First-principles data

Li2HgGeS3Se (P1), P1 order with 50% unlike pairs
functional: SevenNet-0 (machine-learned potential)
shear modulus (Hill average): 12.61 GPa
Young's modulus (Hill average): 33.00 GPa
highest zone-centre vibration of the computed cell: 384.2 cm⁻¹
energy relative to the Cm order: 6.147 meV/atom
Poisson's ratio (Hill average): 0.309
longitudinal speed of sound in a polycrystal: 3.303 km/s

Cu3AlTe4 (I-42m), +2% uniaxial strain parallel to [001]
functional: PET-OMAD-S (machine-learned potential)
volume: 26 Å³ per atom

La4Zn4Mg3In (Pm)
functional: PET-OMat-S (machine-learned potential)
remark: without LO-TO splitting
highest zone-center phonon frequency: 237 cm⁻¹

BaRhIrSn2 (I-4m2), ε_biax = +2.4% in the (100) plane
functional: WC
density of states within about 0.2 eV of the Fermi level: 0.430 states/eV per atom

Cd6S5Te (R3)
functional: EV93
calculated band gap: 1.6 eV

Co5Al (P-62m), ε_biax = -2% in the (0001) plane
functional: LDA
net magnetic moment: 1.0 μB per atom

ordered TaSe0.25S2.75 (Pm), ε_biax = -1% in the (010) plane
functional: r2SCAN+D3(BJ)
calculated band gap: 0.2 eV

RaZn2P2 (P-3m1)
functional: PET-MAD-S 1.6 (machine-learned potential)
elastic constant C44: 31.74 GPa
Poisson's ratio (Hill average): 0.244
longitudinal speed of sound in a polycrystal: 4.142 km/s
transverse speed of sound in a polycrystal: 2.409 km/s
elastic Debye temperature: 279.3 K

carbon diselenide (P42/mnm), at 1.5 GPa
functional: rVV10
lowest optical phonon at the zone centre (negative if imaginary): 46.33 cm⁻¹

paraelectric thiourea (thiocarbamide), +2.4% uniaxial strain parallel to [001]
functional: HSE06+D3
volume: 11 Å³ per atom
experiment: unstrained CH4N2S (Pnma): volume = 11.27 Å³/atom (diffraction)

orthorhombic SrCuO2, +2% uniaxial strain parallel to [010]
functional: PBEsol
remark: doubtful
energy relative to the unstrained cell: 2.303 meV/atom
uniaxial stress, positive in tension: 2.847 GPa

IrGe2 (C2/m)
functional: PBEsol
volume: 16 Å³ per atom

Ti3Mo2C2N3 (R3m), at 4 GPa
functional: PBEsol
volume: 10 Å³ per atom

ordered Mg0.5Zn0.5S (Pmc21)
functional: PBEsol
mean electron effective mass: 0.21 electron masses

LaTiNO2 (Pmma)
functional: r2SCAN
remark: doubtful: the result may have an error that comes from the set-up or the analysis
mean electron effective mass: 0.50 electron masses

HfRh (P4/mmm)
functional: PET-OMat-S (machine-learned potential)
elastic constant C44: 55.20 GPa
Poisson's ratio (Hill average): 0.386
longitudinal speed of sound in a polycrystal: 4.218 km/s
transverse speed of sound in a polycrystal: 1.818 km/s
elastic Debye temperature: 236.2 K
experiment: HfRh (phase not stated): Debye temperature = 270 K (calorimetric, annealed 3 h at 1600 °C, low-temperature specific heat)

CO2 (P42/mnm), at 1.5 GPa
functional: HSE06+D3
remark: doubtful: two programs disagree under rVV10
change in volume: -12.35 %

Nb4GaC2 (R-3m)
functional: HSE06
calculated band gap: 0.0 eV

LuMnAl (Imma)
functional: PBEsol
formation energy: -0.3 eV per atom

Nb2Co3Ir (R-3m)
functional: r2SCAN
volume: 13 Å³ per atom

Ga6AsBi5 (C222)
functional: PET-MAD-S 1.6 (machine-learned potential)
lowest optical phonon at the zone centre (negative if imaginary): 45.87 cm⁻¹

EuMg5 (F-43m)
functional: MACE-MPA-0 (machine-learned potential)
bulk modulus: 31 GPa

Ni2Cu4Al (R3m), -1.6% biaxial strain in the (0001) plane
functional: r2SCAN
remark: doubtful
spin polarisation near the Fermi level: -37.12 %

BaLaZnNbO6 (P1)
functional: HSE06
calculated band gap: 4.9 eV